Simulation summary

FeP (iron monophosphide) in Cmcm, No. 63 | r2SCAN | volume: 10.9 Å³ per atom [lab value: FeP (Pna21): volume = 11.65 Å³/atom (diffraction)]
Pt5Pd in Cmmm | r2SCAN | volume: 15.2 Å³ per atom
KNa2BiBr6 in R3, No. 146, -0.8% biaxial strain parallel to (0001) | HISS | volume: 34.0 Å³ per atom
RbLi2BiBr3Cl3 in P1, No. 1, +0.5% biaxial strain parallel to (100) | LDA | volume: 29.7 Å³ per atom
TaCo2Al3 in P4/mmm | MACE-MPA-0 (machine-learned potential) | volume: 13.2 Å³ per atom
Rb2MgZnF6 in Fm-3m, No. 225 | WC | volume: 13.8 Å³ per atom
Ba3Fe2PbSe9 in P-3m1, No. 164 | PBEsol | volume: 26.9 Å³ per atom
AgPt5 in C2/m, No. 12 | HSE06 | volume: 15.4 Å³ per atom
TiRu6P4 in P-6m2 | PBEsol | volume: 13.3 Å³ per atom
IrRu in I41/amd | PBEsol | volume: 13.7 Å³ per atom
Sn2SSe2Te in P3m1 | LDA | volume: 24.8 Å³ per atom
RbMgBi in P4/nmm, No. 129, -0.75% biaxial strain parallel to (110) | HSE06 | volume: 35.7 Å³ per atom
AgNaCdSiS4 in I-4 | r2SCAN | volume: 23.1 Å³ per atom
double perovskite Ba2ScNbO6 in Fm-3m, No. 225 | HSE06 | volume: 13.9 Å³ per atom
Al4NPAs2 in P-42m, No. 111 | HSE06 | volume: 18.4 Å³ per atom
Sn2Ge3Se2S3 in Cm, No. 8 | LDA | volume: 21.9 Å³ per atom
Ca3PI3 in Pmm2, No. 25 | WC | volume: 38.8 Å³ per atom [lab value: Ca3PI3 (I4132): volume = 33.35 Å³/atom (diffraction)]
HfTe in P-6m2, No. 187, at p = 2 GPa | r2SCAN | volume: 23.0 Å³ per atom
CsRb2PF6 in R3 | CAM-B3LYP | volume: 21.9 Å³ per atom
PdNi2In in P4/mmm, No. 123 | r2SCAN+rVV10 | volume: 13.7 Å³ per atom
Cu7Al in Fm-3m, No. 225 | r2SCAN | volume: 11.8 Å³ per atom
Nb6VAl in Cmmm | PET-MAD-S 1.6 (machine-learned potential) | volume: 17.3 Å³ per atom
LuTiNO2 in I212121, No. 24 | TM | volume: 11.3 Å³ per atom
Sn2Ge5C in Cmm2, No. 35, +1.6% biaxial strain parallel to (100) | LDA | volume: 21.7 Å³ per atom